Calculated properties

At the r2SCAN meta-GGA level, Ba2N2Br (space group C2/c, no. 15) shows a calculated E_g of 0.0 eV. According to HSEsol, KNaLiVSe4 (space group I-4, no. 82) has a calculated E_g of 1.9 eV. According to r2SCAN meta-GGA, K2InScS4 (space group P-3m1) (remark: without LO-TO splitting) has a highest-frequency Γ mode without LO–TO splitting of 354 cm-1. At the rVV10 level, GdHBr2 (space group P6_3/mmc, no. 194) shows a crystallographic density D_x of 5.757 g/cm³, a mean nearest-neighbour distance of 2.615 angstrom, a cell parameter a of 3.902 angstrom, a unit cell dimension c of 13.91 angstrom and a ⟨d_NN⟩ (Gd site, 3-fold coordination) of 2.253 angstrom. According to DFT (PBEsol), ZnScSe2 (space group R-3m) (on the lattice of MgScSe2) has a basal-plane resistivity scaling figure of merit (ρ_0λ) of 26.21 10⁻¹⁶ Ω m² and a bulk resistivity × MFP, c direction of 14.90 10⁻¹⁶ Ω m². According to HSE06 hybrid DFT, Nb5V3Au4 (space group P1, no. 1) has an atomic volume of 17 Å³/atom. At the HSE06 hybrid DFT level, ZnCd3S3Se (space group P3m1, no. 156) (external pressure of 1 GPa) shows a calculated E_g of 1.7 eV. At the AM05 level, CuAlS2 (space group P-4m2) (at 6 GPa) shows a calculated E_g of 1.8 eV. Measurements on CuAlS2 (I-42d) at ambient pressure find a band gap of 3.49 eV (300 K, optical).